DFT results

When PbTe (Fm-3m) is measured, the melting point is 1197 K (CRC Handbook value). When rock-salt PbTe (Fm-3m, #225) is calculated with GGA-PBEsol, the melting temperature is 1141 K.

In the lab, CaO (Fm-3m) shows a melting point of 2850 °C, or 3123 K. When rock-salt CaO (Fm-3m, #225) is calculated with r2SCAN meta-GGA, the melting temperature is 2917 K.

When KI (Fm-3m) is measured, the melting point is 680 °C. We ran r2SCAN meta-GGA on rock-salt KI and found that its melting temperature is 847.9 K.

In experiments on CsBr (Pm-3m), the melting point is 636 °C (approximate). We ran r2SCAN meta-GGA on CsCl-type CsBr and found that its melting temperature is 744.2 K.